Calculated properties

We ran GFN1-xTB (tight binding) on B2NP (Pmn21) and found that its mean atomic volume is 8.8 Å³ per atom. We ran vdW-DF2 on Gd2S3-type Sc₂O₃ and found that its mean atomic volume is 11.1 Å³ per atom. Experiment gives Sc2O3 (Ia-3) a volume of 11.92 Å³/atom (diffraction). We ran PET-OMat-S (machine-learned potential) on CuPdBa₂P₂ (P-6m2) and found that its mean atomic volume is 24.3 Å³ per atom. When Sr4NiPtCu2P4 (Imm2) (-2% biaxial strain in the (001) plane) is calculated with MACE-MPA-0 (machine-learned potential), the mean atomic volume is 20.5 Å³ per atom. We ran PET-OMat-S (machine-learned potential) on Zr₂WTaC₄ (Pmm2) and found that its mean atomic volume is 12.2 Å³ per atom. We ran GGA-PBEsol on Al₂BAs₃ (I-4m2) and found that its mean atomic volume is 19.6 Å³ per atom. When PbBi₃Zr₄La₄ (I4mm) is calculated with HSE, the mean atomic volume is 29.4 Å³ per atom. When ZnCd₂S₃ (Cmc2₁) is calculated with GGA-PBEsol, the mean atomic volume is 22.7 Å³ per atom. When V₂B₃ (Cmcm) is calculated with PET-OMat-S (machine-learned potential), the mean atomic volume is 8.4 Å³ per atom. Experiment gives it a volume of 8.41 Å³/atom (diffraction). When BiSb₃S₄Te₂ (Cm) is calculated with rVV10, the mean atomic volume is 28.3 Å³ per atom. We ran PET-OMat-S (machine-learned potential) on AgNb₈ (I4/mmm) and found that its mean atomic volume is 18.3 Å³ per atom. When AlNiCo₂ (P4/mmm) (3 GPa) is calculated with r²SCAN, the mean atomic volume is 11.1 Å³ per atom. We ran GGA-PBEsol on Y₄N₂S₂Se (C2/m) and found that its mean atomic volume is 21.2 Å³ per atom. When Mn₆V₄TiHf (I4/mmm) is calculated with r²SCAN (remark: doubtful), the mean atomic volume is 14.6 Å³ per atom. We ran MACE-MPA-0 (machine-learned potential) on Bi₂EuK₃S₆ (C2/m) and found that its mean atomic volume is 27.9 Å³ per atom. We ran PET-MAD-S 1.6 (machine-learned potential) on AuCs₃C₄N₄ (R3c) and found that its mean atomic volume is 25.1 Å³ per atom. We ran PET-OMAD-S (machine-learned potential) on AlBiS₃ (P2₁/m) and found that its mean atomic volume is 22.9 Å³ per atom. We ran GGA-PBEsol on Pt₂TaAg (Pmm2) and found that its mean atomic volume is 15.8 Å³ per atom. When Zn₃AuPt₂ (P4/mmm) (1.5 GPa) is calculated with r2SCAN+D3(BJ)-ATM, the mean atomic volume is 14.4 Å³ per atom. When Pd₄NbMo (Pmmm) is calculated with PET-OMAD-S (machine-learned potential), the mean atomic volume is 14.9 Å³ per atom. When CrVO4-type AlPO₄ is calculated with LDA, the mean atomic volume is 9.4 Å³ per atom. As measured, AlPO4 (P3121) has a volume of 12.89 Å³/atom (diffraction). We ran GGA-PBEsol on Ta₄AsP₃ (Cm) and found that its mean atomic volume is 15.8 Å³ per atom. We ran r2SCAN+D4 on Ca3BAsO3 (P63/mmc) and found that its mean atomic volume is 16.7 Å³ per atom. When SnAuCu₃Sc (R3m) is calculated with PET-MAD-S 1.6 (machine-learned potential), the mean atomic volume is 15.9 Å³ per atom.